Q: What does Boltzmann equation in the hybrid HSE06 give for CuScTe₂ in R3m, #160?
A: The wave-like tunneling fraction of κL at room temperature from the Boltzmann transport equation with HSE06 is 1.90 %, the HSE06 Boltzmann-transport lattice thermal conductivity anisotropy (highest/lowest direction) at room temperature is 1.34, the smallest eigenvalue of κ_lat (HSE06, phonon BTE, T = 300 K) is 3.02 W/(m K), the avg. phonon linewidth/frequency (300 K, BTE, HSE06) is 2.72 % and the HSE06 lattice thermal conductivity κ_lat at room temperature, averaged over x, y and z is 3.7 W/(m K).

Task: estimate the G0W0 from r2SCAN (with r2SCAN's spin-orbit coupling added) result for Sc₂HfO₅ in Pnma, #62.
Answer: calculated smallest direct gap from G0W0 with spin-orbit coupling 4.96 eV and calculated direct QP gap minus fundamental QP gap (G_0W_0, SOC included) 0.00 eV

Q: What does r2SCAN+rVV10 give for the (0 1 0) facet of Ag₂AsS₂ in Pc, #7?
A: The specific surface energy is 0.42 J/m^2.

Task: estimate the r²SCAN result for Fe₆Ga₂B in P4/mmm, #123.
Answer: average volume per atom 11.7 Å³ per atom

Q: What does AMSET without the carriers' screening of phonons (r2SCAN's bands fitted to HSE06's, with spin-orbit coupling) give for CdGaSbTe in R3m, #160?
A: The AMSET-calculated hole mobility μh at 600 K is 125 cm² V⁻¹ s⁻¹, the peak thermoelectric power factor (PF) for holes calculated with AMSET at 600 K is 22.3 μW/(cm K²), the AMSET-predicted Seebeck coefficient α at nh = 10¹⁹ cm⁻³ and T = 600 K is 296 μV K⁻¹, the dimensionless figure of merit at 600 K, optimized over hole concentration, for an assumed phonon thermal conductivity is 0.67, the AMSET-calculated p-type mobility at 600 K along the axis with the second-highest mobility is 160 cm² V⁻¹ s⁻¹ and the intrinsic hole–polar-phonon scattering rate at 600 K is 36.2 per ps.

Q: What does PBEsol against the same mixture relaxed again give for MgNb₂O₆ in Pbcn, #60 (compare: mixture)?
A: The PBEsol decomposition energy ΔE_decomp (compound minus competing-phase mixture) is -51 meV/atom.

Task: estimate the r²SCAN result for Cs₂Na₂B₁₀O₁₇ in C2/c, #15.
Answer: average volume per atom 12.3 Å³ per atom
When it is measured, the volume is 12.22 Å³/atom (diffraction).

Task: estimate the HSE result for LiBeAs in P4/nmm.
Answer: calculated minimum vertical gap between the valence and conduction bands 1.92 eV and calculated band gap including spin-orbit coupling 1.49 eV